At the PBEsol level, PdTe$_2$ (palladium telluride) (space group Pa$\bar{3}$, cubic) shows a volume of 23.7 Å³/atom. Experiment gives PdTe2 (P-3m1) a volume of 23.90 Å³/atom (113 K, diffraction). According to PBEsol, intermetallic CoCu$_3$ (space group Cmcm, orthorhombic) has a volume of 11.1 Å³/atom. At the PET-MAD-S 1.6 (machine-learned potential) level, intermetallic Mg$_2$Pb (space group P$\bar{3}$m1, trigonal) shows a volume of 25.0 Å³/atom. Experiment gives Mg2Pb (Fm-3m) a volume of 26.62 Å³/atom (diffraction). According to MACE-MPA-0 (machine-learned potential), Cd2V2O7 (space group C2/m) has a volume of 15.0 Å³/atom. Experimentally, Cd2V2O7 (P-1) has a volume of 12.79 Å³/atom (296 K, diffraction). At the MEAM (force field) level, intermetallic PdNi (space group P$\bar{3}$m1, trigonal) shows a volume of 13.1 Å³/atom. At the MACE-MPA-0+D3(BJ) (machine-learned potential) level, ZrTi3S6O2 (space group Amm2) shows a volume of 17.3 Å³/atom. According to PBE, Cd4Se3S (space group Cm) has a volume of 28.9 Å³/atom. According to MACE-MPA-0 (machine-learned potential), GaAlNAs (space group P3m1, trigonal) has a volume of 16.7 Å³/atom. According to PBEsol, ordered W$_{0.5}$Mo$_{0.5}$Si$_2$ (space group Cmme, orthorhombic) has a volume of 13.4 Å³/atom. At the PBEsol level, CoPtSi2 (space group P21) shows a volume of 12.4 Å³/atom. According to PBE, intermetallic Fe$_4$MnCo$_2$Pt (space group P4/mmm, tetragonal) has a volume of 12.3 Å³/atom. At the PBEsol level, intermetallic HfZr$_2$Ni$_3$Sn$_3$ (space group Imm2, orthorhombic) shows a volume of 18.6 Å³/atom. According to PET-OMat-S (machine-learned potential), intermetallic RuNiAl$_6$ (space group P$\bar{6}$m2, hexagonal) has a volume of 15.1 Å³/atom. At the LDA level, HfZr$_2$Ti$_3$NiAl$_2$ (space group Amm2, orthorhombic) shows a volume of 17.2 Å³/atom. According to r2SCAN, rock-salt HfN (space group Fm$\bar{3}$m, cubic) (remark: doubtful: two programs disagree under PBEsol) has a volume of 11.5 Å³/atom. In the lab, it shows a volume of 11.53 Å³/atom (diffraction). According to PET-OMat-S (machine-learned potential), Hf2Ta2NbCN4 (space group Cm) has a volume of 11.4 Å³/atom. According to PBEsol, VZr2NbO8 (space group I-4) has a volume of 10.7 Å³/atom. At the PW91 level, intermetallic Pt$_3$Au (space group Pm$\bar{3}$m, cubic) shows a volume of 16.3 Å³/atom. At the PET-MAD-S 1.6 (machine-learned potential) level, Heusler ScCu$_2$In (space group Fm$\bar{3}$m, cubic) shows a volume of 16.0 Å³/atom. In the lab, it shows a volume of 16.09 Å³/atom (diffraction). According to PBEsol, RuNiAl4 (space group R-3m) has a volume of 15.7 Å³/atom. At the PBEsol level, TiVO$_4$ (titanium vanadium oxide) (space group Cmmm, orthorhombic) shows a volume of 10.0 Å³/atom. At the PBEsol level, ordered Hf$_{0.5}$Zr$_{0.5}$O$_2$ (space group Pc, monoclinic) shows a volume of 11.1 Å³/atom. At the PBEsol level, intermetallic LiLaIn$_6$ (space group P4/mmm, tetragonal) shows a volume of 24.2 Å³/atom. According to LDA, NbMoSn$_2$S$_5$Se$_3$ (space group Cm, monoclinic) has a volume of 21.7 Å³/atom. According to WC, ordered Mg$_2$Si$_{0.75}$Ge$_{0.25}$ (space group Pm$\bar{3}$m, cubic) has a volume of 21.5 Å³/atom. At the LDA level, body-centered tetragonal C shows a volume of 5.8 Å³/atom. As measured, C (Fd-3m) has a volume of 5.67 Å³/atom (diffraction). At the PBE+D3(BJ) level, In$_4$Ga$_2$Al$_2$SbAs$_7$ (space group Amm2, orthorhombic) shows a volume of 26.7 Å³/atom. At the PBE level, beta-ZrSi (space group Cmcm) shows a volume of 17.7 Å³/atom. In the lab, it shows a volume of 17.49 Å³/atom (diffraction). At the PET-MAD-S 1.6+D3(BJ) (machine-learned potential) level, zinc-blende CdSe (space group F-43m) shows a volume of 28.4 Å³/atom. Experiment gives CdSe (P63mc) a volume of 28.05 Å³/atom (diffraction). According to PBE, Sn$_2$SiGeO$_8$ (space group Immm, orthorhombic) has a volume of 10.7 Å³/atom. According to MACE-MPA-0 (machine-learned potential), YInTeSe (space group R3m) has a volume of 31.9 Å³/atom. According to PBEsol, orthorhombic PtSi has a volume of 14.9 Å³/atom. Experimentally, PtSi (Pnma) has a volume of 14.79 Å³/atom (diffraction).